Simulation summary

TiSiC2 [P3m1], P3m1 order with 12% unlike pairs by PET-OMAD-S (machine-learned potential) => energy relative to the P3m1 order with 25% unlike pairs -21.70 meV/atom
WMoSe4, sheet, +0.75% uniaxial strain in its plane, at right angles to a shortest lattice vector by GGA-PBE => ionization potential 5.25 eV
Fe3Se4 [C2/m] by GGA-PBE => density of states within about 0.2 eV of the Fermi level 0.833 states/eV per atom, spin polarisation near the Fermi level -24.30 %, largest spin moment on one atom 1.333 μB [observed: ordered moment 2.89 μB (monoclinic, pseudo NiAs type, powder, for Fe, 4.2 K, Fe(1) site, 2(c), neutron diffraction)]
WReTe4 [P-6m2] by rev-vdW-DF2 => net magnetic moment 0.07 μB per atom
AuCuSn8 [C222] by r2SCAN meta-GGA (remark: doubtful) => density of states within about 0.2 eV of the Fermi level 0.423 states/eV per atom
Cs2BaSnI6 [P4/m, tetragonal], -1% (001) biaxial strain by GGA-PBEsol => strain normal to the (001) plane 0.373 %
TiPtSi2 [Pmn21, orthorhombic], +0.75% (001) biaxial strain by SevenNet-l3i5 (machine-learned potential) => volume 14.9 Å³ per atom
HfZrO4 (HZO) [C2/m, monoclinic] by GGA-PBE => shortest distance from Zr to another atom 2.203 Å
TaTi2C3 [P-6m2, hexagonal] by r2SCAN meta-GGA => density of states within about 0.4 eV of the Fermi level 0.248 states/eV per atom
YAlN2 [P3m1, trigonal] by GGA-PBE => elastic constant C13 106.9 GPa, elastic constant C33 201.9 GPa, elastic constant C44 30.29 GPa, Poisson's ratio (Hill average) 0.357, longitudinal speed of sound in a polycrystal 6.720 km/s, transverse speed of sound in a polycrystal 3.173 km/s
Pt3PdSi4 [Pm, monoclinic], +2.4% (100) biaxial strain by GGA-PBEsol => lattice constant a 5.457 Å, lattice constant b 3.652 Å, lattice constant c 6.101 Å, density 10.98 g/cm³, mean distance to the nearest neighbour 2.424 Å, shortest distance from Pd to its first shell of neighbours 2.421 Å
AlB2-type ThAl2 by r2SCAN meta-GGA (remark: without LO-TO splitting) => highest zone-center phonon frequency 397 cm⁻¹
MoSnO4 [Cmmm, orthorhombic], strained +2.4% in shear between [010] and [100] by SevenNet-l3i5 (machine-learned potential) => energy relative to the unstrained cell 0.710 meV/atom, shear stress 0.767 GPa
MoSe2 (molybdenum diselenide), ultrathin sheet by rSCAN => electron affinity 4.11 eV
Ga2AlP3 [P3m1, trigonal] by GGA-PBEsol => volume 20.2 Å³ per atom
TiTaN2 [P-3m1, trigonal], at p = 15 GPa by LAK => density of states within about 0.2 eV of the Fermi level 0.496 states/eV per atom, mean Fermi velocity 3.799 10⁵ m/s
CdZnSiO4 [Imma, orthorhombic] by MACE-MPA-0 (machine-learned potential) => shear modulus (Hill average) 49.41 GPa, Young's modulus (Hill average) 134.3 GPa
GaFe3O6 [R3, rhombohedral], same cell size and shape as InFe3O6 by PBE+U => net magnetic moment 0.50 μB per atom
MnGeO3 (manganese metagermanate) [R3c, rhombohedral], -1.2% (0001) biaxial strain by rigid-ion Morse (force field) => volume 9.8 Å³ per atom [observed: unstrained MnGeO3 (Pbca): volume 12.07 Å³/atom (diffraction)]
Zr2TiGeO8 [Cm, monoclinic], at p = 20 GPa by r2SCAN meta-GGA => longest distance from O to its first shell of neighbours 2.146 Å, change in volume -10.17 %
WMoN2 [P3m1, trigonal], at p = 2 GPa by GGA-PBE => density of states within about 0.2 eV of the Fermi level 0.334 states/eV per atom
Sc2InAlO6 [R3], +2% biaxial strain in the (0001) plane by mBJ (remark: doubtful) => hole mass (harmonic mean over directions) 2.109 m_e
Sb2Te3 (antimony telluride) [R-3m, rhombohedral] by PBE+D3(BJ) => volume 31.4 Å³ per atom [observed: volume 31.97 Å³/atom (302 K, diffraction)]
Zr2NbVSi4 [Pmmm, orthorhombic] by DFT-LDA => computed band gap 0.00 eV